Tl2PdAs2Se5 in C2/c / HSE06 / calculated band gap E_g 1.27 eV
ScMgNiIn in F-43m / HSE06 / calculated band gap E_g 0.00 eV
Cd17 Ge2 Te17 in Pmm2, no. 25 / HSE06 / calculated band gap E_g 0.95 eV
Li2 Pt1 Sb1 in F-43m, no. 216 / r²SCAN / calculated band gap E_g 0.00 eV
Cs2 Cu1 Nb1 Te4 in Fddd, no. 70 / r²SCAN / calculated band gap E_g 1.02 eV
In1 Na1 Te2 in R-3m, no. 166 / HSE06 / calculated band gap E_g 0.57 eV
Cu1 Lu1 Te4 Zn2 in R3m, no. 160 / an optimally tuned hybrid with spin-orbit coupling / calculated band gap E_g 1.10 eV
Bi1 F1 Te1 in P4/nmm, no. 129 / HSE06 / calculated band gap E_g 0.79 eV
boron monosulfide in C2/m, no. 12 / rev-vdW-DF2 / calculated band gap E_g 2.32 eV; vs experiment: BS (rhombohedral layered r-BS, R-3m): band gap = 3.1 eV (powder, 300 K, UV-visible absorption spectroscopy)
tetragonal scheelite bismuth vanadium tetraoxide / HSE06 / calculated band gap E_g 3.29 eV
zinc-blende aluminum monophosphide in F-43m, no. 216 / HSE06+D3 / calculated band gap E_g 2.22 eV; vs experiment: band gap = 2.42 eV (cubic)
Ba2Bi6O8Se3 in P-4m2 / BEEF-vdW / calculated band gap E_g 0.38 eV
Hg1 O3 Si1 in I-4, no. 82 / r²SCAN0 / calculated band gap E_g 5.96 eV
Ag3 Na1 S8 Sc4 in C2, no. 5 / HSE06 / calculated band gap E_g 2.08 eV
Be2 O8 W3 in P63mc, no. 186 / r²SCAN / calculated band gap E_g 1.81 eV
β′-molybdic anhydride in P21/c, no. 14 / HSE06 / calculated band gap E_g 2.83 eV; vs experiment: MoO3 (Pnma): band gap = 2.9 eV (crystalline)
Ag2 Mg1 Sn1 Te4 in I-4, no. 82 / HSE06 / calculated band gap E_g 1.06 eV
Ga1 Mo4 S4 Se4 in F-43m, no. 216 / HSE06 / calculated band gap E_g 0.99 eV
NaLaPt2O6 in P21/m / r²SCAN / calculated band gap E_g 1.43 eV
Hf1 Mn1 O3 in R-3, no. 148 / r²SCAN+U / calculated band gap E_g 3.89 eV
osmium disilicide in Cmce, no. 64 / r²SCAN / calculated band gap E_g 1.10 eV; vs experiment: band gap = 1.4 eV (approximate, from intrinsic conduction, high-temperature resistivity)
Be1 K2 Na2 P2 in C2/m, no. 12 / HSE06 / calculated band gap E_g 1.83 eV
selenium(II) chloride in P212121, no. 19 / r²SCAN+D4 / calculated band gap E_g 1.66 eV
Ga1 La1 O6 Sn1 Sr1 in P21, no. 4 / HSE06 / calculated band gap E_g 4.39 eV